ramsdellite TiO2 (Pnma), at 10 GPa
functional: PET-OMAD-S (machine-learned potential)
remark: without LO-TO splitting
highest optical phonon frequency at Γ: 915 1/cm
experiment: TiO2 (rutile, P42/mnm) at ambient pressure: highest zone-centre phonon 826 cm⁻¹ (B2g, highest Raman-active mode)

ReNbSSe$_3$ (P3m1, trigonal)
functional: r²SCAN+D3(BJ)
remark: without LO-TO splitting
highest optical phonon frequency at Γ: 381 1/cm

SnAg$_2$MgS$_4$ (P$\bar{4}$2m, tetragonal), -2% biaxial strain in the (001) plane
functional: r²SCAN
remark: without LO-TO splitting
highest optical phonon frequency at Γ: 362 1/cm

Ba$_2$GeO$_4$ (I4/mmm, tetragonal), +2% uniaxial strain along [001], other dimensions held
functional: HSE
remark: without LO-TO splitting
highest optical phonon frequency at Γ: 530 1/cm

Rh$_2$Lu$_2$Sb (Immm, orthorhombic)
functional: PET-OMat-S (machine-learned potential)
remark: without LO-TO splitting
highest optical phonon frequency at Γ: 198 1/cm

Ga$_2$InP$_2$Sb (Imm2, orthorhombic), -2.25% uniaxial strain along [010]
functional: GGA-PBEsol
remark: without LO-TO splitting
highest optical phonon frequency at Γ: 335 1/cm

ZrTe (I4$_1$md, tetragonal)
functional: MACE-MPA-0 (machine-learned potential)
remark: without LO-TO splitting
highest optical phonon frequency at Γ: 187 1/cm

YMnPb (P63/mmc)
functional: MACE-MPA-0 (machine-learned potential)
remark: without LO-TO splitting
highest optical phonon frequency at Γ: 174 1/cm

PdV$_5$ (Cmmm, orthorhombic)
functional: PET-OMAD-S (machine-learned potential)
remark: without LO-TO splitting
highest optical phonon frequency at Γ: 280 1/cm

Al$_2$In$_3$Ta$_3$ (P$\bar{6}$2m, hexagonal)
functional: GGA-PBEsol
remark: without LO-TO splitting
highest optical phonon frequency at Γ: 331 1/cm

ScIn2Al (I-4m2)
functional: r²SCAN
remark: without LO-TO splitting
highest optical phonon frequency at Γ: 227 1/cm

SnGaAlMgAs$_4$ (I$\bar{4}$, tetragonal), at 1 GPa
functional: r²SCAN
remark: without LO-TO splitting
highest optical phonon frequency at Γ: 341 1/cm

SnCdLi$_2$Br$_6$ (R3, rhombohedral)
functional: GGA-PBEsol
remark: without LO-TO splitting
highest optical phonon frequency at Γ: 241 1/cm

CdI2-type SiS$_2$, +1% uniaxial strain along [11-20], other dimensions held
functional: rVV10
remark: without LO-TO splitting
highest optical phonon frequency at Γ: 537 1/cm
experiment: unstrained SiS2 (bulk chain structure of edge-sharing tetrahedra, Ibam): highest zone-centre phonon 630 cm⁻¹ (Raman)

Tl$_2$H$_2$I$_3$Br (Fmm2, orthorhombic), -0.5% biaxial strain in the (001) plane
functional: r²SCAN
remark: without LO-TO splitting
highest optical phonon frequency at Γ: 1245 1/cm

CoSi$_2$ (I4/mcm, tetragonal)
functional: r²SCAN
remark: without LO-TO splitting
highest optical phonon frequency at Γ: 438 1/cm